Calculated properties

Ba2Mn(AsO4)2 (space group P21/c) by r2SCAN+U → volume 16 Å³/atom
CuPt5S8 (space group F-43m, No. 216) by DFT (PBEsol) → volume 17 Å³/atom
WC-type HfS by DFT (r2SCAN) → volume 17 Å³/atom
Ag2GaAlTe4 (space group I-4, No. 82) by r2SCAN+rVV10 → volume 30 Å³/atom
In2GeTe (space group P-4m2, No. 115) by r2SCAN+rVV10 → volume 32 Å³/atom
TiBe16Si15As32 (space group I-4, No. 82) by HSEsol → volume 19 Å³/atom
NiAs-type NiBi (space group P6_3/mmc, No. 194) by DFT (r2SCAN) → volume 19 Å³/atom
ZnPt(CN)4 (space group P42/mcm) by r2SCAN+rVV10 → volume 19 Å³/atom
Nd7Ni5In6Ge3 (space group P-6, No. 174) by DFT (r2SCAN) → volume 22 Å³/atom
BiCo8O4(PO4)3F4 (space group P1, No. 1) by r2SCAN+U → volume 12 Å³/atom
AgGaSeS (space group Cc) by r2SCAN+rVV10 → volume 23 Å³/atom
Ba4In6O13 (space group Iba2, No. 45) by r2SCAN+rVV10 → volume 16 Å³/atom; vs expt.: volume 15.51 Å³/atom (diffraction)
BaSnCl2F2 (space group P4mm) by hybrid DFT (HSE06) → volume 22 Å³/atom
CoZr31N32 (space group Pm-3m, No. 221) by DFT (r2SCAN) → volume 12 Å³/atom
BaPd3Cu2 (space group P6/mmm, No. 191) by DFT (r2SCAN) → volume 18 Å³/atom
Li8Nb2O9 (space group P-1, No. 2) by hybrid DFT (HSE06) → volume 9 Å³/atom